lead tin titanium oxide Pb<sub>2</sub>SnTiO<sub>6</sub> in Fm-3m, #225, (001) in-plane biaxial strain of -0.75%; PBEsol+U; cell volume per atom 12.7 Å^3/atom
Y2InGaO6 in P-6m2; DFT (PBEsol); a 3.590 Å; c lattice constant 11.81 Å; ρ 5.776 g/cm³; average nearest-neighbor distance 2.059 Å; d<sub>min</sub>(In–first shell) 2.073 Å; first-shell In bond distance (max.) 2.125 Å
VSi in F-43m; DFT (PBE); ρ 3.104 g/cm³; average nearest-neighbor distance 2.395 Å; a 5.530 Å; minimum pair distance r<sub>min</sub> around V sites 2.395 Å
η-Cu<sub>2</sub>In; DFT (PBEsol); cell volume per atom 14.9 Å^3/atom
MnO<sub>8</sub>P<sub>2</sub>V in P2<sub>1</sub>/m, #11; PBE+U; magnetic moment per atom 0.50 μB/atom
gallium aluminum oxide GaAlO<sub>3</sub> in P2<sub>1</sub>, #4, uniaxial strain ε = +1.5% along [100]; HSE06@PBE; theoretical smallest direct gap 5.122 eV; vs observed: GaAlO3 (alloy, R-3c): band gap = 6.45 eV (film, XPS energy-loss onset)
Ge<sub>3</sub>N<sub>4</sub> in P31c, #159, (0001) in-plane biaxial strain of -2.4%; DFT-LDA; elastic strain energy 16.64 meV/atom; average in-plane stress (tensile positive) -9.403 GPa
lanthanum platinum boride LaPt<sub>3</sub>B in P6/mmm, #191, (0001) in-plane biaxial strain of -0.8%; DFT (PBE); cell volume per atom 17.2 Å^3/atom
C<sub>4</sub>N<sub>2</sub>Ta<sub>3</sub>Ti<sub>3</sub> in P4mm, #99, strained +3.6% in shear between [110] and [001]; PET-OMat-S (machine-learned potential); elastic strain energy 5.751 meV/atom; shear stress τ 4.901 GPa
C<sub>4</sub>Si<sub>3</sub>W in P3m1, #156, biaxially strained by +2.25% in the (0001) plane, cell otherwise fixed; SevenNet-0 (machine-learned potential); elastic strain energy 14.91 meV/atom; average in-plane stress (tensile positive) 9.081 GPa
intermetallic YNi<sub>2</sub>Al<sub>3</sub> in P6/mmm, #191, (11-20) in-plane biaxial strain of -1.5%; DFT (PBE) (remark: doubtful: the average over energy may be far from the value at the Fermi level itself, and can even change the other way); DOS near E<sub>F</sub> (about ±0.4 eV) 0.478 states/eV per atom
GdInO3 in C2/m; DFT (PBE); max. atomic spin moment m<sub>s</sub> 6.772 μ_B
1T-PtS<sub>2</sub> in P-3m1, #164, (0001) in-plane biaxial strain of -3.6%; DFT-LDA (remark: doubtful: it relaxed to a cell whose proportions differ from the given one's by over 8%); lowest zone-center optical phonon frequency (negative if imaginary) 309.7 1/cm
TaAs in I41md, -2.25% biaxial strain in the (001) plane, other dimensions held; DFT-LDA (remark: without LO-TO splitting); maximum zone-center phonon frequency (no LO-TO splitting) 289 1/cm; vs observed: TaAs (I41md): highest zone-centre phonon = 261 cm⁻¹ (at room temperature, by polarised Raman scattering, on a single crystal)
intermetallic TiWCu<sub>6</sub> in Pmm2, #25; DFT (PBEsol); DOS near E<sub>F</sub> (about ±0.2 eV) 0.396 states/eV per atom
yttrium rhenium iron silicide YReFe<sub>2</sub>Si<sub>2</sub> in Cmmm, #65; SCAN (remark: doubtful: it includes the strain energy of another functional's geometry); ΔE<sub>f</sub> -0.44 eV per atom
Li2AgGe in Fm-3m; DFT-LDA; DOS near E<sub>F</sub> (about ±0.2 eV) 0.274 states/eV per atom; average Fermi velocity 10.52 10⁵ m/s; Voigt–Reuss–Hill shear modulus 28.32 GPa; polycrystalline Young's modulus (Hill) 74.38 GPa; stiffness matrix element C11 76.33 GPa; stiffness matrix element C12 61.49 GPa
ordered Ta<sub>0.5</sub>Nb<sub>0.5</sub>As<sub>0.5</sub>P<sub>0.5</sub> in Pmm2, #25, uniaxial strain ε = -0.8% along [010]; DFT (PBEsol); first-shell P bond distance (max.) 2.544 Å; strain averaged over the two transverse directions 0.297 %
Ge3Si3N8 in P-6; DFT (r2SCAN); lowest zone-center optical phonon frequency (negative if imaginary) 145.3 1/cm
intermetallic CoRh in P-6m2, #187; MACE-MPA-0 (machine-learned potential); Voigt–Reuss–Hill shear modulus 116.7 GPa; polycrystalline Young's modulus (Hill) 298.7 GPa; stiffness matrix element C11 406.7 GPa; stiffness matrix element C12 157.3 GPa; stiffness matrix element C13 125.9 GPa; stiffness matrix element C33 406.1 GPa
Ba<sub>8</sub>H<sub>2</sub>OSb<sub>4</sub> in I4/mmm, #139, (001) in-plane biaxial strain of -2.4%; PET-OMat-S (machine-learned potential); elastic strain energy 9.496 meV/atom; average in-plane stress (tensile positive) -1.923 GPa
hafnium titanium carbide HfTi<sub>6</sub>C<sub>7</sub> in R-3m, #166; DFT (PBE); a 3.103 Å; c lattice constant 53.04 Å; ρ 6.191 g/cm³; average nearest-neighbor distance 2.186 Å; d<sub>min</sub>(Ti–first shell) 2.180 Å; first-shell Ti bond distance (max.) 2.181 Å
gallium selenide GaSe, ultrathin sheet; DFT-LDA; electron affinity (EA) 3.95 eV
tungsten nitride WN in P6<sub>3</sub>mc, #186, (0001) in-plane biaxial strain of +4.5%; PET-OMAD-S (machine-learned potential); elastic strain energy 40.32 meV/atom; average in-plane stress (tensile positive) 11.49 GPa
ordered Ga<sub>1.5</sub>Al<sub>0.5</sub>O<sub>3</sub> in Cm, #8, uniaxial strain ε = +1% along [010]; DFT (PBEsol); theoretical smallest direct gap 2.639 eV; vs observed: Ga1.5Al0.5O3 (alloy, monoclinic beta, C2/m): band gap = 5.15 eV (film, XPS energy loss onset)
anatase-type O<sub>2</sub>Sn; DFT-LDA; cell volume per atom 13.3 Å^3/atom; vs observed: O2Sn (P42/mnm): volume = 11.92 Å³/atom (diffraction)
magnesium thallium aluminum iodide Mg<sub>2</sub>TlAlI<sub>8</sub> in Cmmm, #65; HSE06@PBE; theoretical smallest direct gap 1.625 eV
ordered SnMoS<sub>0.5</sub>Se<sub>3.5</sub> in P3m1, #156; PBE+D3(BJ); DOS near E<sub>F</sub> (about ±0.4 eV) 0.328 states/eV per atom
rutile O<sub>2</sub>Ti; PET-OMAD-S (machine-learned potential); cell volume per atom 10.3 Å^3/atom; vs observed: volume = 10.41 Å³/atom (diffraction)
rutile O<sub>2</sub>Ru, (001) in-plane biaxial strain of +1%; DFT (PBEsol); DOS near E<sub>F</sub> (about ±0.2 eV) 0.604 states/eV per atom; elastic strain energy 2.491 meV/atom; average in-plane stress (tensile positive) 4.046 GPa
intermetallic Al<sub>2</sub>Ni in Immm, #71; DFT (r2SCAN); theoretical bandgap 0.00 eV
cadmium tin sulfide CdSnS<sub>2</sub> in P4mm, #99; DFT-LDA; ΔE<sub>f</sub> -0.29 eV per atom